We ran PBE0+SOC on ordered InAs0.5Sb0.5 (space group I-42d) and found that its atomic volume is 31.5 Å^3/atom.
When Mg2La2Ag3AuGa2 (space group C2) is calculated with SevenNet-0 (machine-learned potential), the atomic volume is 22.6 Å^3/atom.
Experimentally, unstrained PdTe2 (P-3m1) has a volume of 23.90 Å³/atom (113 K, diffraction). When PdTe2 (space group P-3m1) (-1% uniaxial strain along [11-20]) is calculated with DFT-HSE06, the atomic volume is 24.3 Å^3/atom.
We ran DFT-HSE06 on Ga4Te3Se3 (space group P1) (at 6 GPa) and found that its atomic volume is 25.0 Å^3/atom.
When H4GeNCl3 (space group R3) (at 1 GPa) is calculated with HSE06+D3, the atomic volume is 16.9 Å^3/atom.
We ran Tersoff (force field) on SiGe (space group P-6m2) (at 6 GPa) and found that its atomic volume is 20.0 Å^3/atom.
Experimentally, TiPt3 (Pm-3m) has a volume of 14.80 Å³/atom (diffraction). We ran DFT-PBEsol on Cu3Au-type TiPt3 and found that its atomic volume is 14.8 Å^3/atom.
Experiment gives unstrained TiSi2 (Fddd) a volume of 14.14 Å³/atom (diffraction). We ran DFT-PBEsol on C54 titanium disilicide (space group Fddd) (-1% biaxial strain parallel to (010)) and found that its atomic volume is 13.5 Å^3/atom.
When Na3BiSe4 (space group Cmmm) is calculated with DFT-HSE06, the atomic volume is 25.6 Å^3/atom.
We ran DFT-r2SCAN on Mg3Te2Se (space group Immm) and found that its atomic volume is 24.4 Å^3/atom.
When ordered CaHf0.5Zr0.5Sb2 (space group P2/m) is calculated with DFT-r2SCAN, the atomic volume is 28.1 Å^3/atom.
When Ti8CO (space group Fm-3m) is calculated with DFT-PBEsol, the atomic volume is 14.2 Å^3/atom.